MoVN2 (space group P-6m2) by PET-OMat-S (machine-learned potential) => V/N 9 Å³ per atom
CuZnSn2O6 (space group R3), at 4 GPa by DFT-PBE => change in cell volume -2.622 %
B1 PbS, (001)-plane biaxial strain: +1% by DFT-PBE (remark: without LO-TO splitting) => highest-frequency Γ mode without LO–TO splitting 52 cm-1; vs expt.: unstrained PbS (Fm-3m): highest zone-centre phonon = 65.04 cm⁻¹ (300 K, zone-centre TO phonon)
ordered Zr0.5Ti0.5S2 (space group P-4m2) by DFT-PBE => density ρ 3.775 g/cm³, mean nearest-neighbor separation 2.491 Å, lattice parameter along the a axis 4.321 Å, c-axis length 6.299 Å, mean distance d_avg of the 2 nearest atoms from the S site 2.491 Å
VO2 (space group I41/amd) by DFT-PBE => ΔE_f -2.5 eV atom⁻¹; vs expt.: VO2 (distorted TiO2 type, P21/c): formation enthalpy = -718 kJ/mol, or -2.48 eV/atom
SiO2 (space group C2/c), (010)-plane biaxial strain: +1.6% by non-SCC DFTB (tight binding) => E_strain 2.225 meV/atom, average of the two in-plane principal stresses (tension taken as positive) 1.583 GPa
PbSi3C2Ge2 (space group P3m1) by DFT-PBEsol => ΔE_f 0.2 eV atom⁻¹
SbGa2N2As (space group I-4m2) by PBE+D3(BJ) => ΔE_f 0.3 eV atom⁻¹
ordered Cd0.75Zn0.25Se (space group Cm), (010)-plane biaxial strain: +1% by DFT-PBEsol => distance from cadmium to the furthest atom in its first coordination sphere 2.672 Å, strain component in the direction normal to (010) -1.042 %
rutile (TiO2), [110]–[001] shear strain: +1.8% by GFN1-xTB (tight binding) => reciprocal of the direction-averaged inverse hole effective mass 0.853 mₑ, E_strain 0.962 meV/atom, shear stress τ 1.847 GPa; vs expt.: unstrained TiO2 (anatase, I41/amd): hole mass = 0.8 m_e
Al3GaIn2Sb6 (space group P3m1) by DFT-PBE => V/N 32 Å³ per atom
Ca2Cl3Br (space group P-6m2) by PBEsol+D3(BJ) (remark: doubtful) => CBM effective mass 1.29 mₑ
NiMnVSi (space group F-43m), at a pressure of 16 GPa by DFT-PBE (remark: doubtful) => mean density of states in a window of roughly ±0.2 eV centred on E_F 0.887 states/eV per atom
Al8Mn4Hf (space group I4/mmm), [110]–[001] shear strain: +1.5% by DFT-PBE => mean nearest-neighbor separation 2.544 Å, shortest Al–X distance (X in the first shell) 2.494 Å, distance from aluminum to the furthest atom in its first coordination sphere 3.174 Å
zinc-blende GaN by DFT-PBE => calculated electronic band gap 1.5 eV; vs expt.: band gap = 3.3 eV (zincblende, 0 K)
AlBN2 (space group Amm2) by DFT (LDA) => V/N 10 Å³ per atom
Cd2SrF6 (space group P-3m1), fixed SrCa2F6 cell by DFT-PBEsol => modulus of rigidity (Hill average) 28.25 GPa, Young's modulus E in the Hill approximation 76.46 GPa, elastic tensor component C11 118.8 GPa, elastic tensor component C12 67.83 GPa, elastic tensor component C13 71.59 GPa
YIn3N4 (space group Pm-3m) by WC (remark: doubtful) => mean density of states in a window of roughly ±0.2 eV centred on E_F 0.033 states/eV per atom
Sn2NiPdAg4 (space group P-4m2), [001]–[110] shear strain: +3% by SCAN (remark: doubtful: it includes the strain energy of another functional's geometry) => E_strain 2.654 meV/atom
SnHfS4 (space group Imma), (010)-plane biaxial strain: -0.75% by PBE0@PBE => calculated E_g (direct) 1.609 eV
ZrMo3Te8 (space group Pm) by DFT-PBE => mean density of states in a window of roughly ±0.4 eV centred on E_F 0.526 states/eV per atom
ordered ZnGe0.5Si0.5N2 (space group Pc), (010)-plane biaxial strain: +3% by DFT-PBEsol => CBM effective mass 0.23 mₑ
Mo2Ru3 (space group R-3m) by DFT-PBE => V/N 15 Å³ per atom
Sr2OBr2 (space group Cmmm) by HSE06@PBE => calculated electronic band gap 4.6 eV